DFT results

formula & symmetry & system & functional & remark & result & experiment \\
\hline
Cu2SiO4 & I-42m & - & GGA-PBEsol & not the ground state & N(E) within ~0.2 eV of EF 0.525 states/eV per atom; largest local magnetic moment (spin contribution) 0.000 Bohr magnetons & - \\
monoclinic intermetallic NiCu2Al & P2/m & -0.5% (001) biaxial strain & PET-OMat-S (machine-learned potential) & - & strain energy per atom 0.573 meV per atom; avg. in-plane stress (+ = tension) -1.544 GPa & - \\
tetragonal zinc bismuth oxide (ZnBi2O6) & P42/mnm & - & SevenNet-l3i5 (machine-learned potential) & - & C44 42.76 GPa; νH 0.318 & - \\
monoclinic SnSi3O8 & C2 & - & rigid-ion Morse (force field) & - & average volume per atom 14.8 Å³ per atom & - \\
trigonal WMoS3Se & P3m1 & uniaxial strain ∥ [1-100]: -3% & PET-OMat-S+D3(BJ) (machine-learned potential) & - & average volume per atom 17.8 Å³ per atom & - \\
hexagonal molybdenum tungsten sulfide (MoWS4) & P-6m2 & - & GFN1-xTB (tight binding) & doubtful: it relaxed to a cell whose proportions differ from the given one's by over 8% & average volume per atom 17.3 Å³ per atom & - \\
Sb2Se2Te & R-3m & +3% biaxial strain in the (0001) plane & PBE+D3(BJ) & doubtful: the gap is so narrow that the bands may be crossed or inverted & calculated lowest direct bandgap 0.077 eV & - \\
trigonal calcium cadmium phosphide (CaCd2P2) & P-3m1 & - & r2SCAN meta-GGA & - & average volume per atom 22.5 Å³ per atom & volume = 22.28 Å³/atom (diffraction) \\
hcp Ti & - & - & PET-OMat-S (machine-learned potential) & - & average volume per atom 17.3 Å³ per atom & volume = 17.64 Å³/atom (diffraction) \\
rhombohedral sodium bismuth sulfide (NaBiS2) & R-3m & -1.6% (0001) biaxial strain & GGA-PBEsol & - & lattice strain perpendicular to the (0001) planes 1.418 % & - \\
tetragonal barium zirconium lead oxide (Ba2ZrPbO6) & P4/mmm & - & GGA-PBE & - & unit-cell parameter a 4.294 Å; c 8.551 Å; calculated density 7.046 g cm⁻³; ⟨dNN⟩ 2.301 Å & - \\
rhombohedral Al8BC5 & R-3m & uniaxial strain ∥ [0001]: +1.6% & GGA-PBEsol & - & unit-cell parameter a 3.357 Å; c 51.36 Å; calculated density 2.849 g cm⁻³; ⟨dNN⟩ 1.994 Å; shortest bond length from C to its first coordination sphere 1.941 Å; longest C bond length in the first coordination shell 2.226 Å & - \\